First-principles data

With PET-OMAD-S (machine-learned potential), we obtain for orthorhombic YSc2In2N5 [Immm, No. 71] a lowest optical phonon frequency at Γ (imaginary shown as negative) of 103.9 cm⁻¹. With GGA-PBE, we obtain for a neutral vacant H site (site 2 of 2) in monoclinic KNaH2S2 [Pm, No. 6] (36-atom cell) a net magnetic moment of the simulation cell (spin only) of 1 Bohr magnetons and a maximum atom-resolved spin moment of 0.601 Bohr magnetons. Calculations on a Sb-for-Bi substitution in tetragonal Li2MgBi [P4/mmm, No. 123] (1 in 8) with r²SCAN yield a substitution energy of -0.34 eV. Calculations on a neutral vacant O site (next to 1 Ge and 2 Ti) in orthorhombic TiGeO4 [Cmmm, No. 65] (24-atom cell, from the pure elements) with vdW-DF (remark: doubtful: it includes the strain energy of another functional's geometry) yield a formation energy E_f of 3.81 eV. With rev-vdW-DF2, we obtain for tetragonal CdPbO2 [P4mm, No. 99] a volume of 17.8 Å^3/atom. Calculations on a neutral N vacancy (site 3 of 4) in Ti3AlN4 [P3m1] (32-atom cell) with GGA-PBEsol yield a DOS near E_F (about ±0.4 eV) of 0.549 states/eV per atom. With GGA-PBE, we obtain for a N-for-O substitution (site 3 of 3) in orthorhombic Ta2O5 [Cmmm, No. 65] (1 in 20) a net magnetic moment of the simulation cell (spin only) of 1 Bohr magnetons and a maximum atom-resolved spin moment of 0.521 Bohr magnetons. Calculations on AgNiIn [I4mm] with LDA yield a DOS near E_F (about ±0.2 eV) of 0.466 states/eV per atom and an average Fermi velocity of 6.916 10⁵ m/s. Calculations on fluorite CdF2 [Fm-3m, No. 225] with HSE06@PBE yield a computed band gap of 5.10 eV. In experiments on it, the optical gap is 8.0 eV (reflection spectroscopy). Calculations on spinel CaCr2O4 with r²SCAN (remark: doubtful) yield a hole eff. mass (directional harmonic avg.) of 3.529 m₀. With GGA-PBE, we obtain for a Sn-for-Si substitution in orthorhombic TiNiSi (1 in 8) (remark: doubtful: it includes the strain energy of another functional's geometry) a substitution energy of 2.22 eV. Calculations on the cubic YSn3 (1 1 1) surface [Pm-3m, No. 221] (8.0 Å film) with CHGNet 0.3.0 (machine-learned potential) yield a surface formation energy of 0.35 J/m2. Calculations on monoclinic In5GaPSb4As [Cm, No. 8] with GGA-PBE yield a crystallographic density D_x of 5.287 g/cc, a mean distance to the closest neighbouring atom of 2.688 Å, a unit-cell edge length a of 14.87 Å, a b lattice parameter of 4.513 Å, a unit-cell parameter c of 12.79 Å and a β (conventional cell) of 115.1 °. With r²SCAN+D3(BJ)-ATM, we obtain for triclinic AlGaB10N10As2 [P1, No. 1] an enthalpy of formation of -0.96 eV/atom. Calculations on a neutral Li-on-Si antisite in α-LiSiNO (32-atom cell, from the pure elements) with MACE-MPA-0 (machine-learned potential) yield a formation energy E_f of 7.53 eV. Calculations on a Sn-for-In substitution in delafossite AgInO2 (1 in 7) with r²SCAN+rVV10 yield a substitution energy of 0.29 eV. Calculations on monoclinic In3AlAs4 [Pm, No. 6] with GGA-PBEsol yield an In–neighbour distance averaged over the 4 closest atoms of 2.624 Å. Calculations on a neutral Pt-on-Ga antisite in cubic PtInGa [F-43m, No. 216] (24-atom cell, from the pure elements) with GGA-PBEsol yield a formation energy E_f of 0.52 eV. With AM05, we obtain for a N-for-O substitution (next to 2 Hf and 1 Sn) in tetragonal HfSnO4 [I41md, No. 109] (6.25% N) a computed maximum bandgap in the neighbourhood of the Fermi energy of 0.983 eV and a computed gap between the highest occupied and lowest unoccupied levels of 0.512 eV. With GGA-PBE, we obtain for orthorhombic Ba3Al2Si2 [Immm, No. 71] a DOS near E_F (about ±0.2 eV) of 0.460 states/eV per atom. Calculations on a neutral Ti vacancy in Ti2Ag [I4/mmm] (27-atom cell, Ag-rich) with GGA-PBE yield a formation energy E_f of 2.26 eV. With PBE+D3(BJ), we obtain for a sheet of alpha-HfNBr (2 layers) a computed band gap of 2.14 eV. Calculations on the trigonal InBPAs (11-20) surface [P3m1, No. 156] (3.7 Å film) with revPBE (remark: doubtful: it includes the strain energy of another functional's geometry) yield a surface formation energy of 0.16 J/m2. With LDA, we obtain for the orthorhombic SrF2 (0 1 0) surface [Pnma, No. 62] (5.7 Å film) (remark: doubtful: it includes the strain energy of another functional's geometry) a surface formation energy of 0.95 J/m2. When SrF2 (fluorite, Fm-3m) is measured, the surface energy is 0.42 J/m² (controlled cleavage). With TPSS, we obtain for Se substituting for Sb (site 2 of 4) in InGa6Sb7 [Imm2] (14.3% Se) (remark: doubtful) a net magnetic moment of the simulation cell (spin only) of 0.012 Bohr magnetons and a maximum atom-resolved spin moment of 0.003 Bohr magnetons. Calculations on Sn substituting for V in tetragonal LaVO4 [I41/amd] (1 in 6) with GGA-PBE (remark: doubtful) yield a net magnetic moment of the simulation cell (spin only) of 0.994 Bohr magnetons. Calculations on the rhombohedral AlBN2 (11-20) surface [R3m, No. 160] (7.2 Å film) with GGA-PBE yield an EA of 2.81 eV. With PET-OMat-S (machine-learned potential), we obtain for a neutral vacant W site in hexagonal NbW2CN2 [P-6m2, No. 187] (24-atom cell, from the pure elements) a formation energy E_f of 2.63 eV. Calculations on the chalcopyrite CuAlS2 (1 1 0) surface (9.4 Å film) with r²SCAN+D3(BJ) yield an EA of 3.97 eV. With LDA, we obtain for Ta substituting for Sn in SnGeSi2O8 [Immm] (1 in 4) a net magnetic moment of the simulation cell (spin only) of 0.926 Bohr magnetons and a maximum atom-resolved spin moment of 0.516 Bohr magnetons. With GGA-PBE, we obtain for a Ge-for-Si substitution in tetragonal Ta2Si [I4/mcm, No. 140] (1 in 8) a unit-cell edge length a of 6.200 Å, a unit-cell parameter c of 5.104 Å, an average of the 10 shortest interatomic distances from the doping site of 2.656 Å and a ΔV_atom/V_atom of 0.588 %. Calculations on the trigonal TaCo2Cu (11-20) surface [P3m1, No. 156] (5.3 Å film) with GGA-PBEsol yield a DOS near E_F (about ±0.2 eV) of 1.134 states/eV per atom, a spin polarization around the Fermi energy of -22.45 % and a maximum atom-resolved spin moment of 1.692 Bohr magnetons.